Simulation summary

DFT-LDA predicts that trigonal F<sub>6</sub>Li<sub>2</sub>Zr (10-10) (8.6 Å thick film) has an ionization potential of 8.90 eV.
PBE+D3 gives Al<sub>4</sub>GeO<sub>8</sub> (001) [C2/m] (22.8 Å thick film) an electron affinity of 4.48 eV.
GGA-PBE gives Be<sub>3</sub>SSe<sub>2</sub>TeZn (010) [Cm] (15.2 Å thick film) an electron affinity of 3.97 eV.
GGA-PBE predicts that L10 CoPt (101) [P4/mmm] (10.9 Å thick film) has a magnetic moment of 1.15 μB/atom.
PBE+D3(BJ) predicts that NbSSe [R3m] has a density of states within about 0.2 eV of the Fermi level of 0.885 states/eV per atom and a mean Fermi velocity of 2.319 10⁵ m/s.
GGA-PBEsol gives AsCaSbZn<sub>2</sub> [P3m1] an elastic constant C33 of 93.52 GPa, an elastic constant C44 of 26.92 GPa, a Poisson's ratio (Hill average) of 0.270, a longitudinal speed of sound in a polycrystal of 4.306 km/s, a transverse speed of sound in a polycrystal of 2.417 km/s and an elastic Debye temperature of 282.8 K.
rev-vdW-DF2 gives a freestanding sheet of 2H-NbSe<sub>2</sub> [P6<sub>3</sub>/mmc] (layer count 1) a formation energy of -0.79 eV/atom.
GGA-PBEsol predicts that carbon-site nitrogen (N<sub>C</sub>) in CHf<sub>2</sub>O [R-3m] (N doping level: 25%) has a density of states within about 0.4 eV of the Fermi level of 0.268 states/eV per atom.
DFT-LDA gives polar orthorhombic HfO<sub>2</sub> (100) [Pca2<sub>1</sub>] (7.8 Å thick film) (remark: doubtful: it includes the strain energy of another functional's geometry) a surface energy of 1.84 J/m2.
GGA-PBEsol predicts that Cd<sub>2</sub>O<sub>6</sub>SnTi [R3] has a bulk modulus of 153 GPa.
GGA-PBE gives CdTe [C2] (with -1.5% equibiaxial strain applied parallel to (10-10)) a lattice constant b of 4.535 Å and a lattice constant c of 10.28 Å.
B3LYP gives FK [Fm-3m] a calculated band gap of 8.49 eV. In the lab, FK (Fm-3m) shows an optical gap of 9.8 eV (lowest absorption peak).
AM05 predicts that As<sub>2</sub>Fe<sub>2</sub>K [I4/mmm] has a magnetic moment of 0.29 μB/atom.
GGA-PBE gives a neutral arsenic vacancy (V<sub>As</sub>) (site 4 of 6) in AlAs<sub>6</sub>B<sub>5</sub> [Pm] (24-atom cell, μ<sub>i</sub> = μ<sub>i</sub>(pure element)) (remark: doubtful: it includes the strain energy of another functional's geometry) a formation energy of 1.61 eV.
GGA-PBEsol gives Cd<sub>2</sub>S<sub>2</sub>SeZn [Imm2] a volume of 23.7 Å³/atom.
MACE-MPA-0 (machine-learned potential) predicts that barite-type BaO<sub>4</sub>Se (100) (13.7 Å thick film) has a surface energy of 0.58 J/m2.
rev-vdW-DF2 predicts that AgF<sub>4</sub>Li (001) [P2<sub>1</sub>/c] (12.1 Å thick film) has an electron affinity of 8.43 eV.
GGA-PBE predicts that ordered Zr<sub>0.5</sub>Ti<sub>0.5</sub>Si (100) [P2<sub>1</sub>/m] (15.4 Å thick film) has a density of states within about 0.2 eV of the Fermi level of 0.512 states/eV per atom.
GGA-PBEsol predicts that the (11-20) surface of Hf4Al2CN [P-3m1] (4.8 Å film) has a surface energy of 2.36 J/m2.
GGA-PBE gives AgBiIP (11-20) [R3m] (8.1 Å thick film) an ionization potential of 4.88 eV.
GGA-PBEsol gives a freestanding sheet of BrFeI a lattice constant a of 3.792 Å, a mean distance to the nearest neighbour of 2.657 Å, a height between the outermost atoms of 3.091 Å and a mean distance from Fe to its 6 nearest neighbours of 2.682 Å.
revPBE predicts that a film, in (100) orientation, of AlGaO<sub>3</sub> (~12 Å thick, indexed on the ordered crystal's axes, outermost Al replaced by In) has an ionization potential of 6.47 eV.
PET-OMAD-S+D3(BJ) (machine-learned potential) gives ordered W<sub>0.5</sub>Mo<sub>0.5</sub>STe [Cm] a shear modulus (Hill average) of 53.11 GPa, a Young's modulus (Hill average) of 133.0 GPa and a Poisson's ratio (Hill average) of 0.252.
DFT-LDA predicts that S<sub>2</sub>Se<sub>4</sub>Sn<sub>3</sub> [Cm] (remark: without LO-TO splitting) has a highest zone-center phonon of 298 cm-1.